First-principles data

Q: What does r2SCAN+U+rVV10 give for MgCo4(TeO3)4Cl2 (space group C2/c, no. 15)?
A: The formation enthalpy is -1.38 eV per atom.

Q: What does r2SCAN meta-GGA give for zinc blende CdS?
A: The formation enthalpy is -0.81 eV per atom.
Experiment gives CdS (F-43m) a formation enthalpy of -147.6 kJ/mol (powder, 298 K, oxide melt drop solution calorimetry).

Q: What does r2SCAN+rVV10 give for CsLaTe2 (space group R-3m, no. 166)?
A: The formation enthalpy is -1.76 eV per atom.

Task: estimate the r2SCAN+rVV10 result for AgBiSCl2 (space group Cmcm).
Answer: formation enthalpy -0.80 eV per atom

Task: estimate the r2SCANh result for Cu3SiO4 (space group C2, no. 5).
Answer: formation enthalpy -1.41 eV per atom

Q: What does r2SCAN meta-GGA give for Hf5B6 (space group Cmmm, no. 65)?
A: The formation enthalpy is -0.87 eV per atom.

Task: estimate the r2SCAN meta-GGA result for B11 TiAg (space group P4/nmm, no. 129).
Answer: formation enthalpy -0.06 eV per atom
Measurements on TiAg (P4/nmm) find a formation enthalpy of -3.199 kJ/mol (powder, direct synthesis calorimetry).

Task: estimate the r2SCAN meta-GGA result for RuPSe (space group P21/c, no. 14).
Answer: formation enthalpy -0.54 eV per atom

Q: What does r2SCAN meta-GGA give for PrMgGa (space group P-62m, no. 189)?
A: The formation enthalpy is -0.55 eV per atom.

Task: estimate the r2SCAN meta-GGA result for Zn2SiSe4 (space group I-42m, no. 121).
Answer: formation enthalpy -0.70 eV per atom

Q: What does r2SCAN meta-GGA give for CoPd7 (space group I4/mmm)?
A: The formation enthalpy is -0.01 eV per atom.

Task: estimate the r2SCAN meta-GGA result for Mn3Pd12Cd (space group P4/mmm).
Answer: formation enthalpy -0.34 eV per atom

Task: estimate the r2SCAN meta-GGA result for KBa2Ga2F11 (space group I4/mmm, no. 139).
Answer: formation enthalpy -3.46 eV per atom

Q: What does r2SCAN+rVV10 give for Hg3Bi4Sb2 (space group C2/m)?
A: The formation enthalpy is 0.06 eV per atom.

Task: estimate the r2SCAN+rVV10 result for Sb16Te3 (space group R-3m).
Answer: formation enthalpy -0.03 eV per atom

Task: estimate the r2SCAN meta-GGA result for ZrSb12O20 (space group I23, no. 197).
Answer: formation enthalpy -1.49 eV per atom

Task: estimate the r2SCAN meta-GGA result for Cr2Se3 (space group P-31c).
Answer: formation enthalpy -0.84 eV per atom
In experiments on Cr2Se3 (phase not stated), the formation enthalpy is -268 kJ/mol, or -0.556 eV/atom (derived from transport rate data, chemical transport rates).

Task: estimate the HSE06 hybrid DFT result for PtSnS (space group P213).
Answer: formation enthalpy -0.68 eV per atom

Q: What does HSE06 hybrid DFT give for Ruddlesden-Popper Sr2SnO4 (space group I4/mmm)?
A: The formation enthalpy is -2.43 eV per atom.

Task: estimate the r2SCAN meta-GGA result for Sc5Te4 (space group I4/m, no. 87) (without spin polarization).
Answer: formation enthalpy -1.14 eV per atom

Task: estimate the r2SCAN meta-GGA result for Hf2Zn (space group I4/mmm, no. 139).
Answer: formation enthalpy -0.21 eV per atom

Q: What does r2SCAN meta-GGA give for LiAg5Au4 (space group Cmmm, no. 65)?
A: The formation enthalpy is -0.16 eV per atom.

Task: estimate the r2SCAN meta-GGA result for Li3Ba3Cu4N4 (space group Immm, no. 71).
Answer: formation enthalpy -0.38 eV per atom

Task: estimate the r2SCAN meta-GGA result for cubic antiperovskite Na3OI.
Answer: formation enthalpy -1.43 eV per atom